{"formula": "monoclinic Cu2SiS3", "sg": "Cc", "xc": "r2SCAN+D4", "mean atomic volume [Å³/atom]": 17.2}
{"formula": "bixbyite In₂O₃", "case": "biaxial ε∥ = +2.4%, (001) plane", "xc": "GGA-PBEsol", "mean atomic volume [Å³/atom]": 13.4, "measured": "unstrained In2O3 (Ia-3): volume = 12.94 Å³/atom (diffraction)"}
{"formula": "MgY₂Cu", "sg": "Cmmm", "xc": "GGA-PBEsol", "mean atomic volume [Å³/atom]": 23.6}
{"formula": "NiAgBi₄", "sg": "P4/mmm", "xc": "HSE06 hybrid DFT", "mean atomic volume [Å³/atom]": 26.5}
{"formula": "LiCa4B3N6", "sg": "Im-3m", "xc": "SOGGA11-X", "mean atomic volume [Å³/atom]": 12.9, "measured": "volume = 12.86 Å³/atom (diffraction)"}
{"formula": "Rb4SSe", "sg": "P4/mmm", "case": "-1% biaxial strain in the (001) plane", "xc": "HSE03+SOC", "mean atomic volume [Å³/atom]": 41.0}
{"formula": "La₂NiSi₃", "sg": "Pmm2", "xc": "GGA-PBEsol", "mean atomic volume [Å³/atom]": 20.3}
{"formula": "GaAl₃P₂Sb₂", "sg": "P4̄m2", "case": "uniaxially strained by +1% along [001]", "xc": "PET-OMat-S (machine-learned potential)", "mean atomic volume [Å³/atom]": 25.2}
{"formula": "Zr₂Rh₂BiSb", "sg": "P4̄m2", "xc": "DFT-LDA", "mean atomic volume [Å³/atom]": 20.7}
{"formula": "Zr₂Nb₂AlGa", "sg": "Cmcm", "xc": "PET-MAD-S 1.6 (machine-learned potential)", "mean atomic volume [Å³/atom]": 19.5}
{"formula": "PtNi", "sg": "R3̄m", "case": "biaxial ε∥ = -0.5%, (112̄0) plane", "xc": "r2SCAN meta-GGA", "mean atomic volume [Å³/atom]": 13.3}
{"formula": "Ti₂Al₃", "sg": "C2/m", "xc": "HSE06 hybrid DFT", "mean atomic volume [Å³/atom]": 16.1}
{"formula": "Ti₃WPd₂", "sg": "Cmmm", "case": "pressure: 3 GPa", "xc": "r2SCAN meta-GGA", "mean atomic volume [Å³/atom]": 15.3}
{"formula": "Ca2PF", "sg": "Pmmn", "case": "+1% biaxial strain in the (001) plane", "xc": "HSE06 hybrid DFT", "mean atomic volume [Å³/atom]": 21.6}
{"formula": "Pb2SSe", "sg": "R-3m", "xc": "DFT-LDA", "mean atomic volume [Å³/atom]": 26.1}
{"formula": "ZnIn₂GeN₄", "sg": "I4̄2m", "xc": "PBE0", "mean atomic volume [Å³/atom]": 13.3}
{"formula": "HSbS2", "sg": "C2/m", "xc": "r2SCAN+D3(BJ)", "mean atomic volume [Å³/atom]": 21.0}
{"formula": "Zr₃TaSi₄Te₄", "sg": "I4mm", "xc": "SCAN+rVV10", "mean atomic volume [Å³/atom]": 22.2}
{"formula": "AgSbS", "sg": "C2/m", "xc": "SG4", "remark": "doubtful: it relaxed to a cell whose proportions differ from the given one's by over 8%", "mean atomic volume [Å³/atom]": 22.2}
{"formula": "Sc₂TiZnN", "sg": "P4/mmm", "xc": "PET-OMat-S (machine-learned potential)", "mean atomic volume [Å³/atom]": 16.0}
{"formula": "Na₂YScS₄", "sg": "P2/m", "xc": "HSE06 hybrid DFT", "mean atomic volume [Å³/atom]": 21.4}
{"formula": "C40 CrSi2", "sg": "P6222", "case": "at 15 GPa", "xc": "r2SCAN meta-GGA", "mean atomic volume [Å³/atom]": 10.9, "measured": "CrSi2 (P6422) at ambient pressure: volume = 12.02 Å³/atom (diffraction)"}
{"formula": "HfGa₂", "sg": "Cmcm", "xc": "DFT-LDA", "mean atomic volume [Å³/atom]": 16.9, "measured": "HfGa2 (I41/amd): volume = 17.36 Å³/atom (diffraction)"}
{"formula": "MoPt₂", "sg": "Immm", "case": "biaxial ε∥ = -0.8%, (100) plane", "xc": "OFR2", "mean atomic volume [Å³/atom]": 14.8, "measured": "unstrained MoPt2 (Immm): volume = 14.77 Å³/atom (diffraction)"}